Calculated properties

Crystal & Symmetry & Case & measured & Method & Remark & Result \\
\hline
ordered PbGe$_{0.5}$Si$_{0.5}$ & C2/m, #12 & - & - & PBE & - & density of states N(E) averaged over approximately E$_F$ ± 0.2 eV 0.386 states/eV per atom \\
platinum ditelluride & - & two-dimensional crystal, uniaxial Δa/a$_0$ = +2.25% at fixed transverse dimensions, with a the shortest lattice vector & - & PBE & - & orientationally averaged effective hole mass (harmonic average) 0.513 m0; E$_{strained}$ − E$_{unstrained}$ 4.309 meV per atom; σ$_{2D}$ (uniaxial, tensile positive) 1.411 N/m \\
Sc$_2$InAlO$_6$ & R3, #146 & - & - & MS2 & - & computed band gap 4.16 eV \\
HfTa2Ge6 & C222 & -1% biaxial strain in the (100) plane & - & PBEsol & - & atomic volume 16.0 Å³/atom \\
rhombohedral aluminium carbide & - & -1.5% biaxial strain parallel to (0001) & unstrained Al4C3 (R-3m): highest zone-centre phonon 864.4 cm⁻¹ (powder, Raman) & PBEsol & without LO-TO splitting & highest optical phonon frequency at Γ 855 1/cm \\
Mn$_2$Co$_3$Ni$_3$ & Pmm2, #25 & - & - & r2SCAN & doubtful: it relaxed to a cell whose proportions differ from the given one's by over 8% & net magnetic moment μ 1.83 Bohr magnetons per atom \\
cubic perovskite cesium germanium tribromide & - & - & - & r2SCAN & - & density 4.311 g cm⁻³; mean nearest-neighbor separation 3.008 angstrom; a 5.556 angstrom; average nearest-neighbor distance at the 6-coordinate Ge site 2.778 angstrom \\
AgAlTe2 & R3m & - & AgAlTe2 (I-42d): volume 29.31 Å³/atom (diffraction) & PBE & - & atomic volume 32.1 Å³/atom \\
Ga$_3$AsSb$_2$ & P3m1, #156 & - & - & PET-MAD-S 1.6 (machine-learned potential) & - & atomic volume 26.9 Å³/atom \\
PdNiGe$_2$ & Pmn2$_1$, #31 & - & - & PET-OMat-S (machine-learned potential) & - & E$_{form}$ -0.33 eV atom⁻¹ \\
19H-silicon carbide & P3m1, #156 & - & SiC (3C, F-43m): smallest direct gap 5.8 eV (X5v-X1c critical point transition, assigned with band calculation, reflectivity) & GFN1-xTB (tight binding) & - & computed minimum direct band gap 3.016 eV \\
Sn3N4 & P31c & - & Sn3N4 (γ, spinel, Fd-3m): band gap 1.55 eV & PBEsol & - & computed band gap 0.30 eV \\
titanium dibromide & - & two-dimensional crystal, +1.2% uniaxial strain along the shortest lattice vector & - & r2SCAN & - & IP 4.57 eV \\
theta-aluminum oxide & - & -2% biaxial strain parallel to (001) & unstrained Al2O3 (C2/m): volume 9.37 Å³/atom (diffraction) & SevenNet-0+D3(BJ) (machine-learned potential) & - & atomic volume 9.2 Å³/atom \\
GeSc2TiO6 & R3 & - & - & MACE-MPA-0 (machine-learned potential) & - & single-crystal elastic constant C44 55.51 GPa; Voigt-Reuss-Hill Poisson ratio ν$_{VRH}$ 0.359; polycrystalline longitudinal sound velocity 6.858 km/s; transverse sound velocity v$_t$ of the polycrystalline aggregate 3.216 km/s; Debye characteristic temperature from elastic data 468.0 K \\
SrPbCl$_4$ & R$\bar{3}$m, #166 & - & - & PBE & - & single-crystal elastic constant C33 45.66 GPa; single-crystal elastic constant C44 18.03 GPa; Voigt-Reuss-Hill Poisson ratio ν$_{VRH}$ 0.347; polycrystalline longitudinal sound velocity 3.526 km/s; transverse sound velocity v$_t$ of the polycrystalline aggregate 1.708 km/s; Debye characteristic temperature from elastic data 185.6 K \\